Calculated properties

r2SCAN predicts that CsLiGeF6 (P312) has a static dielectric constant of 5.2. HSE06+D3 predicts that InGaSSe (P63mc) (+0.75% shear strain between [1-100] and [0001]) has an average distance from each atom to its closest neighbor of 2.491 Å, a minimum first-shell coordination distance d_min of Se of 2.587 Å and a longest Se–neighbour distance in the first coordination sphere of 2.588 Å. MGGAC predicts that orthorhombic CuGeO3 (Pmma) (+1% biaxial strain in the (001) plane) (remark: not the ground state) has a net magnetic moment μ of 0.20 μB/atom. r2SCAN gives Bi4Se3STe2 (Pm) (remark: doubtful: it includes the strain energy of another functional's geometry) a ΔEf of -0.33 eV atom⁻¹. r2SCAN gives In2O3 (P-421c) a cell volume per atom of 15.3 Å3/atom. When In2O3 (R-3c) is measured, the volume is 12.61 Å³/atom (diffraction). PBEsol predicts that Hg3S2Te (P3m1) has a ΔEf of -0.15 eV atom⁻¹. PET-OMat-S (machine-learned potential) predicts that La2Ni2AlSi (lanthanum nickel aluminum silicide) (P4mm) has a cell volume per atom of 20.9 Å3/atom. r2SCAN predicts that BaSrH3I (C2/m) (remark: doubtful) has a direction-averaged hole mass mh (harmonic mean) of 0.398 m₀. PBEsol predicts that MnPtAg intermetallic (I4mm) (remark: without LO-TO splitting) has a highest-frequency Γ mode without LO–TO splitting of 213 cm-1. r2SCAN gives CuAgGa2Br8 (copper silver gallium bromide) (C2) (at 3 gigapascals) a cell volume per atom of 26.7 Å3/atom. r2SCAN+SOC predicts that AlRh6Si4 (aluminum rhodium silicide) (P-6m2) has a cell volume per atom of 13.9 Å3/atom. PET-MAD-S 1.6 (machine-learned potential) predicts that Zn2Si (Fm-3m) has a lowest ω_opt(Γ) (< 0 if imaginary) of 128.7 cm-1. PET-MAD-S 1.6 (machine-learned potential) predicts that BaCaAg2As2 (barium calcium silver arsenide) (P-3m1) has a lowest ω_opt(Γ) (< 0 if imaginary) of 58.38 cm-1. PBEsol predicts that LiBaBi intermetallic (P4/nmm) has a ΔEf of -0.89 eV atom⁻¹. optB86b-vdW gives CdPt5P (cadmium platinum phosphide) (P4/mmm) a density of states within about 0.2 eV of the Fermi energy of 0.449 states/eV per atom. M06-2X gives CsH (cesium hydride) (R3m) a calculated smallest direct gap of 5.101 eV. Measurements on CsH (Fm-3m) find a band gap of 4.4 eV (at zero pressure).